## AsGa3In3P5 (P3m1, #156)
HSE06 results
theoretical minimum vertical band gap: 1.094 eV

## Fe2Mn2Ni (I4mm, #107)
LDA results
DOS within ~0.2 eV of EF: 1.273 states/eV per atom
spin polarisation near the Fermi level: -39.27 %
largest atomic spin magnetic moment: 3.434 μ_B

## rock-salt gallium nitride, +2% [001] uniaxial strain, lateral dimensions fixed
rSCAN results
strain energy: 4.578 meV/atom
stress along the uniaxial loading direction (positive for tension): 7.753 GPa

## AgGaS2 (silver thiogallate) (R3m, #160)
vdW-DF3-opt1 results
ΔHf: -0.44 eV/atom
observed: AgGaS2 (I-42d): formation enthalpy -302.8 kJ/mol (298 K, EMF)

## CuNiRuTa (Pmmm, #47)
HISS results
remark: without LO-TO splitting
top zone-centre optical mode: 272 1/cm

## ordered Cs0.5K2.5Bi (P3m1, #156)
PET-MAD-S 1.6 (machine-learned potential) results
average volume per atom: 47.5 A^3/atom

## Sc5InN6 (P-3m1)
GGA-PBEsol results
theoretical minimum vertical band gap: 1.183 eV

## Al3Ga2N3P2 (R3m, #160), at 2.5 gigapascals
r²SCAN results
cell length a: 3.376 Å
lattice parameter c: 42.39 Å
theoretical density: 3.861 g/cc
⟨dNN⟩: 1.992 Å
minimum first-shell coordination distance d_min of P: 2.217 Å
longest P–neighbour distance in the first coordination sphere: 2.332 Å

## Ge4Hf3La4Zr (C2/m, #12)
MACE-MPA-0 (machine-learned potential) results
ΔHf: -0.62 eV/atom

## LaRuCoAs2 (I-4m2)
GGA-PBEsol results
K0: 117 GPa

## BrH3S (R3m, #160), ε_[1-100] = -1.5%, uniaxial
HSE06+D3 results
remark: without LO-TO splitting
top zone-centre optical mode: 2252 1/cm

## NTaTi (P-3m1, #164)
LAK results
theoretical electronic band gap: 0.00 eV

## GaLi2Rh (P4/mmm, #123)
GGA-PBEsol results
remark: doubtful: the cell is unstable against strain in DFT
C11: 125.2 GPa
C12: 143.4 GPa
C13: 42.29 GPa
C33: 101.0 GPa
C44: 41.60 GPa

## ordered In0.2Al0.8N (I-4m2, #119)
GGA-PBEsol results
Debye temperature (elastic): 703.7 K

## theta-aluminum oxide, -2% (001) biaxial strain
r²SCAN results
lowest zone-centre optic mode frequency (negative when imaginary): 195.4 1/cm
average ε∞: 2.973
direction-averaged n(0): 1.724
observed: unstrained Al2O3 (amorphous): electronic permittivity 3.2; unstrained Al2O3 (corundum, R-3c): refractive index 1.767 (ceramic, at 532 nm, prism coupling)

## SrS3 (strontium trisulfide) (P-42_1m, #113)
r²SCAN+D3(BJ) results
ΔHf: -1.33 eV/atom

## MgZn8 (I4/mmm, #139)
WC results
DOS within ~0.2 eV of EF: 0.279 states/eV per atom

## ordered ZnS0.75Te0.25 (Pmm2, #25)
r²SCAN+rVV10 results
ΔHf: -0.64 eV/atom

## double perovskite GeLa2MgO6, at 5 gigapascals
PET-OMAD-S (machine-learned potential) results
remark: without LO-TO splitting
top zone-centre optical mode: 720 1/cm

## AlNbO4 (aluminum niobate) (Cmmm, #65), +3% [100] uniaxial strain, lateral dimensions fixed
SCAN+rVV10 results
strain energy: 16.43 meV/atom
stress along the uniaxial loading direction (positive for tension): 17.20 GPa

## Al3GaInSb5 (Imm2, #44)
r²SCAN results
longitudinal wave velocity of the polycrystalline aggregate: 4.426 km/s
polycrystalline transverse sound velocity: 2.524 km/s
Debye temperature (elastic): 267.4 K

## hexagonal iron germanide (P6/mmm, #191), ε_[1-100] = -2.4%, uniaxial
GGA-PBEsol results
net spin moment: 0.64 Bohr magnetons per atom
observed: unstrained FeGe (cubic B20, P213): saturation moment per atom 0.5 μB

## FIrS (P3m1, #156)
LDA results
theoretical minimum vertical band gap: 1.877 eV

## CsRbAu2Cl2F4 (Cm)
r²SCAN results
average ε∞: 2.549
direction-averaged n(0): 1.597

## CGe7 (Amm2, #38)
PET-MAD-S 1.6 (machine-learned potential) results
K0: 77 GPa

## 27R-silicon carbide, +3% [1-100] uniaxial strain, lateral dimensions fixed
GGA-PBEsol results
strain energy: 13.83 meV/atom
stress along the uniaxial loading direction (positive for tension): 14.00 GPa

## AsP (P-3m1, #164), at 2 gigapascals
HSE06+D3(BJ) results
theoretical electronic band gap: 0.00 eV
observed: P0.5As0.5 (alloy, Cmce) at ambient pressure: band gap 0.26 eV (absorption edge from polarised infrared reflection)

## Ga2InNi3Ti3 (Amm2, #38)
r²SCAN results
ΔHf: -0.49 eV/atom

## NbNiRu2 (P4/mmm, #123)
HSE03 results
lowest zone-centre optic mode frequency (negative when imaginary): 165.4 1/cm

## HfZrCu2 (P4mm)
r²SCAN results
DOS within ~0.2 eV of EF: 0.542 states/eV per atom
average electron speed at the Fermi level: 4.771 10⁵ m/s
direction-averaged Drude plasma frequency: 4.809 eV
ωp (basal plane): 5.148 eV
intraband plasma energy for polarisation parallel to the c axis: 4.046 eV
ρ × λ (directional average): 11.32 10⁻¹⁶ Ω m²

## Ge2PbSn (Pmc2_1, #26), -1.6% (001) biaxial strain
r²SCAN results
cell length a: 4.322 Å
unit-cell edge length b: 7.497 Å
lattice parameter c: 7.281 Å
theoretical density: 6.633 g/cc
⟨dNN⟩: 2.649 Å
minimum first-shell coordination distance d_min of Sn: 2.628 Å

## Na3AsS4 (sodium thioarsenate) (I-43m, #217)
r²SCAN results
average volume per atom: 21.7 A^3/atom